Calculated properties

Calculations on CuSn4 in P3121 with r2SCAN yield an E_form of 0.16 eV atom⁻¹.
Calculations on RhCo3Al4 in P4/mmm with PBEsol yield a mean atomic volume of 11.7 Å³/atom.
With HSE06, we obtain for GaIr2Ti in #139 (remark: without LO-TO splitting) a maximum zone-center phonon frequency (no LO-TO splitting) of 277 cm^-1.
With PBEsol, we obtain for IrBa2O4 in #123 an E_form of -1.97 eV atom⁻¹.
Calculations on Hf5MoCo4 in P4/mmm with r2SCAN yield a lattice parameter a of 3.196 Å, a unit-cell edge length c of 16.03 Å, a mass density of 12.41 g/cm3, an average nearest-neighbour interatomic distance of 2.757 Å, a minimum first-shell distance around Hf of 2.729 Å and a first-shell Hf bond distance (max.) of 3.366 Å.
Calculations on Cr2CaO5 in #11 (keeping the SrCr2O5 lattice) with HSEsol yield a magnetic moment of 0.00 μB per atom.
Calculations on BiSnCu2 in #164 (P-3m1 ordering, 25% unlike pairs) with PET-OMat-S (machine-learned potential) yield a θD^el of 192.9 K.
With PBEsol+DMFT, we obtain for Al5CoPt4 in #123 (keeping the Rh4CoAl5 lattice) a calculated VBM–CBM gap of 0.00 eV.
Calculations on SnIrMnHf in #216 with BLYP yield a bulk modulus B of 178 GPa.
With PBEsol, we obtain for SrMg2NiF8 in P2/m (spins parallel) a lattice parameter a of 4.878 Å, a b-axis length of 6.443 Å, a unit-cell edge length c of 4.883 Å, a mass density of 3.755 g/cm3 and an average nearest-neighbour interatomic distance of 2.033 Å.
Calculations on Sn3Cd3Se5Te in #12 with r2SCAN yield a DOS near EF (about ±0.4 eV) of 0.168 states/eV per atom.
Calculations on AlHgZr2 in #123 with PBEsol yield a bulk modulus B of 114 GPa.
With PET-OMat-S (machine-learned potential), we obtain for Rb2FeO4 in Cmcm (remark: without LO-TO splitting) a maximum zone-center phonon frequency (no LO-TO splitting) of 842 cm^-1.
With MS1, we obtain for Ag3Ca3As2Sb in #189 an E_form of -0.81 eV atom⁻¹.
Calculations on Pb2Pd6Sc in #189 with r2SCAN yield a DOS near EF (about ±0.2 eV) of 0.260 states/eV per atom, a Voigt–Reuss–Hill shear modulus of 32.82 GPa, a polycrystalline Young's modulus (Hill) of 90.23 GPa, a C11 of 184.4 GPa, a C12 of 109.1 GPa and a C13 of 95.06 GPa.
Calculations on ZnH12TeO9 in #146 (3 GPa) with HSE06 yield a calculated VBM–CBM gap of 5.80 eV.
Calculations on AgCuY2Se4 in #12 (C2/m ordering, 100% unlike pairs) with B3PW91 (remark: doubtful: it includes the strain energy of another functional's geometry) yield an energy relative to the ordered Pm structure of 3.524 meV per atom.
Calculations on AuZn in P21/m with HSE06 yield an E_form of -0.24 eV atom⁻¹. Experimentally, AuZn (Pm-3m) has a formation enthalpy of -46.1 kJ/mol (298 K).
Calculations on Ni2Pt2Co3Ru3 in #99 with PBEsol yield an E_form of 0.07 eV atom⁻¹.
Calculations on SeTe in C2/m (-1% biaxial strain in the (001) plane) with LDA (remark: doubtful: it relaxed to a cell whose proportions differ from the given one's by over 8%) yield a mean atomic volume of 28.7 Å³/atom.
Calculations on C3H3BrN2O3 in #11 (4 GPa) with HSE06+D3 yield a calculated direct band gap of 3.917 eV.
With HSE06, we obtain for TiAlAgSe4 in #82 a calculated direct band gap of 2.353 eV and a 50th-percentile optical transition energy of 5.161 eV.
With optB88-vdW, we obtain for VNaCs2ClF5 in #107 (NM calculation) a calculated VBM–CBM gap of 0.00 eV.
With r2SCAN, we obtain for CaB4O7 in Cmcm (+3.6% biaxial strain in the (001) plane, other dimensions held) a calculated VBM–CBM gap of 6.97 eV.
Calculations on C10H4F3NO2S in #14 (6 GPa) with r²SCAN+D3(BJ) yield a mean atomic volume of 8.8 Å³/atom. Experiment gives C10H4F3NO2S (P21/c) at ambient pressure a volume of 11.35 Å³/atom (120 K, diffraction).
Calculations on Al3N2As in I-4m2 (-0.75% biaxial strain in the (001) plane) with PBEsol yield a mean atomic volume of 13.7 Å³/atom.
Calculations on NiCoRuV in #47 with PBEsol yield a lattice parameter a of 3.517 Å, a b-axis length of 3.573 Å, a unit-cell edge length c of 3.666 Å, a mass density of 9.722 g/cm3 and an average nearest-neighbour interatomic distance of 2.507 Å.
With mBJ, we obtain for ordered AlP0.875As0.125 in #42 (remark: doubtful) a harmonic average of the effective mass of holes over crystal directions of 0.408 m₀.
Calculations on Mn8Cr in I4/mmm with LDA yield a DOS near EF (about ±0.2 eV) of 1.890 states/eV per atom, a spin polarization near the Fermi level of 15.41 % and a max. atomic spin moment ms of 0.481 μ_B.
With HSEsol, we obtain for Ag8In3Au in R3m a mean atomic volume of 19.1 Å³/atom.
With MACE-MPA-0 (machine-learned potential), we obtain for CuLaSbS in #166 a frequency of the lowest Γ-point optical mode (negative values denote imaginary frequencies) of -37.23 cm^-1.
With MEAM (force field), we obtain for hexagonal close-packed Ni ([0001] axis strained uniaxially by +1.5%) a strain energy of 2.483 meV per atom and a stress along the uniaxial loading direction (positive for tension) of 4.814 GPa.